smithsonite (ZnCO3); PET-OMAD-S (machine-learned potential); B0 127 GPa; vs lab value: bulk modulus 124 GPa (compression equation of state)
I1 K3 O1 in Pm-3m, no. 221; PBEsol; B0 21 GPa
C1 Li1 in Immm, no. 71, biaxially strained by -0.8% in the (001) plane; PBEsol; B0 47 GPa; vs lab value: unstrained C1 Li1 (Immm): bulk modulus 39 GPa (powder, synchrotron XRD in a diamond anvil cell)
Ge1 Hf2 S2 Si1 in P-4m2, no. 115; PET-OMAD-S (machine-learned potential); B0 134 GPa
Hg1 Mg1 Se2 in P-4m2, no. 115, constrained to the MgCdSe2 lattice; PET-MAD-S 1.6 (machine-learned potential); B0 50 GPa
D022 VAl3 in I4/mmm; PBEsol; B0 128 GPa
Cd1 O4 Sr3 in Pm-3m, no. 221; PBEsol; B0 101 GPa
dolomite-type CdMgC2O6; PBEsol; B0 109 GPa
half-Heusler HfNiSi; PET-OMat-S (machine-learned potential); B0 160 GPa
Al2 B1 P3 in P3m1, no. 156; PET-OMAD-S (machine-learned potential); B0 97 GPa
La1 O3 Sc1 in P-6m2, no. 187; PBE; B0 109 GPa
MgCN2 in R-3m; PBEsol; B0 104 GPa
P1 S4 Y1 in I-4, no. 82; PET-OMat-S+D3(BJ) (machine-learned potential); B0 29 GPa
wurtzite AlAs; PBEsol; B0 72 GPa; vs lab value: AlAs (zincblende, F-43m): bulk modulus 77 GPa
GaAl2P3 in P3m1; PET-OMAD-S (machine-learned potential); B0 81 GPa
Ru3 Ta2 Ti1 in P4/mmm, no. 123; PET-OMAD-S (machine-learned potential); B0 240 GPa